{"formula": "cubic PdAg", "sg": "Pm-3m", "xc": "PBEsol", "bulk modulus K [GPa]": 153}
{"formula": "tetragonal Rh2CdIn", "sg": "P4/mmm", "xc": "PET-OMat-S (machine-learned potential)", "bulk modulus K [GPa]": 140}
{"formula": "monoclinic RbK3Zn2Se4", "sg": "Cm", "xc": "MACE-MPA-0+D3(BJ) (machine-learned potential)", "bulk modulus K [GPa]": 26}
{"formula": "monoclinic Sc3In3AlGaN8", "sg": "P2/m", "xc": "PBEsol", "bulk modulus K [GPa]": 203}
{"formula": "rhombohedral lithium hexachlorozirconate", "sg": "R-3", "xc": "SevenNet-l3i5+D3(BJ) (machine-learned potential)", "bulk modulus K [GPa]": 14}
{"formula": "CaPtP", "sg": "I41md", "xc": "PBEsol", "bulk modulus K [GPa]": 110}
{"formula": "orthorhombic Na4KI5", "sg": "Immm", "xc": "PET-OMat-S (machine-learned potential)", "bulk modulus K [GPa]": 14}
{"formula": "W2CSi", "sg": "Pmm2", "xc": "PET-MAD-S 1.6 (machine-learned potential)", "bulk modulus K [GPa]": 266}
{"formula": "rhombohedral Mg4Se3Te", "sg": "R3m", "xc": "BEEF-vdW", "bulk modulus K [GPa]": 41}
{"formula": "MgTa2O6", "sg": "Amm2", "xc": "HISS", "bulk modulus K [GPa]": 64, "experiment": "MgTa2O6 (P42/mnm): bulk modulus 205.8 GPa (powder, high-pressure synchrotron X-ray diffraction)"}
{"formula": "monoclinic CsRbLi3I5", "sg": "Cm", "xc": "PBEsol", "bulk modulus K [GPa]": 12}
{"formula": "hexagonal ScTlSe2", "sg": "P63/mmc", "xc": "PBEsol", "bulk modulus K [GPa]": 49}
{"formula": "Ca2Pb3O8", "sg": "C2/m", "xc": "SevenNet-0 (machine-learned potential)", "bulk modulus K [GPa]": 88}
{"formula": "orthorhombic Rb2Li2ZnCdSe4", "sg": "C222", "xc": "PBEsol", "bulk modulus K [GPa]": 26}
{"formula": "hexagonal Y2ScAl6", "sg": "P6/mmm", "xc": "PBEsol", "bulk modulus K [GPa]": 82}
{"formula": "rhombohedral HgZnSSe", "sg": "R3m", "xc": "Stillinger-Weber (force field)", "bulk modulus K [GPa]": 68}
{"formula": "NaAg3TiS4", "sg": "P-43m", "xc": "PBEsol", "bulk modulus K [GPa]": 41}
{"formula": "hexagonal Pd2CdZn6", "sg": "P-62m", "xc": "MACE-MPA-0 (machine-learned potential)", "bulk modulus K [GPa]": 88}
{"formula": "rhombohedral Sr2MgZn", "sg": "R3m", "xc": "PBEsol", "bulk modulus K [GPa]": 17}
{"formula": "monoclinic Mg3Cu6Al2Ga", "sg": "C2/m", "xc": "PBEsol", "bulk modulus K [GPa]": 100}
{"formula": "rhombohedral Cd4ZnSTe4", "sg": "R3m", "xc": "PBEsol", "bulk modulus K [GPa]": 45}
{"formula": "Al4PAs3", "sg": "Pmm2", "xc": "PBEsol", "bulk modulus K [GPa]": 76}
{"formula": "rhombohedral Cd5SSe3Te", "sg": "R3m", "xc": "SevenNet-l3i5 (machine-learned potential)", "bulk modulus K [GPa]": 60}
{"formula": "Ga2Al2Te5Se", "sg": "Cm", "xc": "rVV10", "bulk modulus K [GPa]": 32}